Volume: theory against experiment

Ce4GaSbS9 (Aea2): calculated: r2SCAN 24.19 Å³/atom | expt.: 23.84 Å³/atom (293 K, diffraction)
In(IO3)3 (R-3): calculated: r²SCAN+rVV10 14.75 Å³/atom; r2SCAN 15.33 Å³/atom | expt.: 15.03 Å³/atom (293 K, diffraction); 14.97 Å³/atom (293 K, diffraction)
monoclinic BaBiO3 (C2/m): calculated: PBE 17.07 Å³/atom; PBEsol 16.38 Å³/atom; r2SCAN 16.57 Å³/atom | expt.: 16.42 Å³/atom (diffraction); 16.51 Å³/atom (diffraction); 16.35 Å³/atom (diffraction)
Na2AsTe2 (P212121): calculated: r²SCAN+rVV10 29.32 Å³/atom | expt.: 29.92 Å³/atom (diffraction)